Computed values

Pb2ZrTiO6 (lead zirconate titanate 50/50) (Pmm2, #25), +0.5% (001) biaxial strain by SCAN -> mean atomic volume 13.8 Å³/atom
YNi2Ge2 (I4/mmm) by PBE -> mean atomic volume 16.3 Å³/atom
Ga2Sc2YN5 (Imm2, #44), uniaxial strain ∥ [001]: -0.8% by PET-OMAD-S+D3(BJ) (machine-learned potential) -> mean atomic volume 10.9 Å³/atom
SrCaO2 (R-3m), -1.2% uniaxial strain along [0001] by PBE -> mean atomic volume 15.7 Å³/atom
In3GaP4 (Pmm2), +1.5% biaxial strain in the (001) plane by PBEsol -> mean atomic volume 24.3 Å³/atom
Zn2CdO3 (Cm, #8) by CHGNet 0.3.0 (machine-learned potential) -> mean atomic volume 13.8 Å³/atom
Al4Ga3P4As3 (R3m, #160) by PBE -> mean atomic volume 22.0 Å³/atom
SrO2 (strontium dioxide) (I4/mmm, #139) by revPBE -> mean atomic volume 15.0 Å³/atom; vs lab value: volume 13.76 Å³/atom (diffraction)
InSb (indium monoantimonide) (Pmmn, #59) by revPBE+D3(BJ) -> mean atomic volume 27.3 Å³/atom; vs lab value: InSb (F-43m): volume 34.12 Å³/atom (diffraction)
Hf2BiNaO6 (Fm-3m, #225) by SevenNet-l3i5 (machine-learned potential) -> mean atomic volume 13.9 Å³/atom
InAlO3 (R-3c) by PBEsol -> mean atomic volume 9.9 Å³/atom
Al2AsSb (R3m), +1% biaxial strain in the (11-20) plane by PBE -> mean atomic volume 27.1 Å³/atom